BP (F-43m): theory against experiment

Band gap. Calculations give 1.96 eV with hybrid DFT (HSE06), 2.01 eV with dielectric-dependent hybrid r²SCAN and 1.37 eV with r²SCAN+rVV10. In the lab it is 2.0 eV (adamantine, 300 K), 1.97 eV (zinc blende, single crystal, 298 K, indirect, electroluminescence), 2.1 eV and 2.02 eV.